First-principles data

Calculations on CsC2N5 (C2/c) with r2SCAN yield a volume of 17 Å³/atom. Calculations on Ir4AgCu (Amm2) with r2SCAN+SOC yield a volume of 14 Å³/atom. Calculations on CdHg2Se3 (Cmc21) with HSE06 yield a volume of 29 Å³/atom. Calculations on Zr2IrCo (Cmcm) with BEEF-vdW yield a volume of 18 Å³/atom. With r2SCAN, we obtain for ZrSnO4 (Pmma) a volume of 12 Å³/atom. With HSE06, we obtain for ordered SrIn0.5Ga1.5S4 (P222) a volume of 24 Å³/atom. Experiment gives LaCo2As2 (I4/mmm) a volume of 17.21 Å³/atom (298 K, diffraction). With PET-OMat-S (machine-learned potential), we obtain for LaCo2As2 (I4/mmm) a volume of 17 Å³/atom. With HSE06, we obtain for CsRbTlCl5 (Imm2) a volume of 37 Å³/atom.